r2SCAN+U run on ScCrF6 (Fm-3m) finished: computed smallest direct band-gap energy Eg,dir = 3.82 eV
r2SCAN run on ZrGeO4 (zirconium germanate) (I41/amd) finished: computed smallest direct band-gap energy Eg,dir = 5.12 eV
r2SCAN run on Ca2Si5N8 (Cc) finished: computed smallest direct band-gap energy Eg,dir = 4.00 eV
r2SCAN+rVV10 run on NbS2Br2 (C2/m) finished: computed smallest direct band-gap energy Eg,dir = 1.63 eV
r2SCAN run on La2Hf2O5S2 (I4/mmm) finished: computed smallest direct band-gap energy Eg,dir = 2.66 eV, computed band-gap energy (incl. SOC) = 2.60 eV
r2SCAN+rVV10 run on ZnGa2Te2Se2 (P1) finished: computed smallest direct band-gap energy Eg,dir = 1.68 eV, computed band-gap energy (incl. SOC) = 1.53 eV
r2SCAN run on SrSnTeO6 (P312) finished: computed smallest direct band-gap energy Eg,dir = 3.64 eV, computed band-gap energy (incl. SOC) = 3.48 eV
r2SCAN run on Ce2O2Te (cerium oxytelluride) (I4/mmm) finished: computed smallest direct band-gap energy Eg,dir = 0.42 eV, computed band-gap energy (incl. SOC) = 0.25 eV [expt.: band gap 2.1 eV (powder, diffuse reflectance), optical gap 2.1 eV (roughly, at an unstated temperature, from a diffuse-reflectance Tauc plot, on a powder)]
r2SCAN+rVV10 run on GeSiS3 (P21/c) finished: computed smallest direct band-gap energy Eg,dir = 2.34 eV
r2SCAN run on AgIn5S8 (F-43m) finished: computed smallest direct band-gap energy Eg,dir = 0.51 eV
r2SCAN run on K3Zn2F7 (I4/mmm) finished: computed smallest direct band-gap energy Eg,dir = 6.32 eV
r2SCAN+U run on A-site-ordered perovskite TbCu3Fe4O12 (remark: 4f levels left out) finished: computed smallest direct band-gap energy Eg,dir = 0.97 eV
r2SCAN run on LiF (lithium fluoride) finished: computed smallest direct band-gap energy Eg,dir = 10.33 eV [expt.: band gap 13.7 eV (single crystal, optical absorption)]
r2SCAN run on AsP2O7 (P1) finished: computed smallest direct band-gap energy Eg,dir = 3.17 eV
r2SCAN run on ScF3 (Pm-3m) finished: computed smallest direct band-gap energy Eg,dir = 7.50 eV
r2SCAN+rVV10 run on Ba3NbAs3O (Pnma) finished: computed smallest direct band-gap energy Eg,dir = 1.34 eV
r2SCAN+U run on CrGeSbO6 (P42nm) finished: computed smallest direct band-gap energy Eg,dir = 2.63 eV, computed band-gap energy (incl. SOC) = 2.46 eV
r2SCAN run on Li3Ba2TaN4 (C2/c) finished: computed smallest direct band-gap energy Eg,dir = 2.94 eV, computed band-gap energy (incl. SOC) = 2.83 eV
r2SCAN run on InAlF6 (R-3) finished: computed smallest direct band-gap energy Eg,dir = 6.31 eV
r2SCAN run on InTe2O5F (C2221) finished: computed smallest direct band-gap energy Eg,dir = 3.99 eV, computed band-gap energy (incl. SOC) = 3.77 eV
r2SCAN+U run on Ga2V3O8 (C2/c) finished: computed smallest direct band-gap energy Eg,dir = 0.70 eV
r2SCAN run on GaAlO3 (Pna21) finished: computed smallest direct band-gap energy Eg,dir = 4.35 eV [expt.: GaAlO3 (alloy, R-3c): band gap 6.45 eV (film, XPS energy-loss onset)]
r2SCAN run on RbAlF4 (rubidium tetrafluoroaluminate) (P4/mmm) finished: computed smallest direct band-gap energy Eg,dir = 8.48 eV
r2SCAN run on Sr4SnO6 (R-3c) finished: computed smallest direct band-gap energy Eg,dir = 3.76 eV, computed band-gap energy (incl. SOC) = 3.74 eV
r2SCAN run on La4N2S3 (Pnnm) finished: computed smallest direct band-gap energy Eg,dir = 1.98 eV
r2SCAN+U run on NaCo(SO4)F·2H2O (P21/m) finished: computed smallest direct band-gap energy Eg,dir = 3.96 eV
r2SCAN run on Sc3TaO7 (Cmcm) finished: computed smallest direct band-gap energy Eg,dir = 3.65 eV, computed band-gap energy (incl. SOC) = 3.62 eV
r2SCAN run on La2SiO4(CO3) (P-1) finished: computed smallest direct band-gap energy Eg,dir = 4.88 eV
r2SCAN+U run on FeF3 (iron trifluoride) (Fd-3m) finished: computed smallest direct band-gap energy Eg,dir = 3.60 eV
r2SCAN+rVV10 run on Mg4Se3S (R3m) finished: computed smallest direct band-gap energy Eg,dir = 3.32 eV
r2SCAN run on 12R-Ba4ZrRu3O12 finished: computed smallest direct band-gap energy Eg,dir = 0.37 eV
r2SCAN run on CsIn5S8 (C2/m) finished: computed smallest direct band-gap energy Eg,dir = 1.98 eV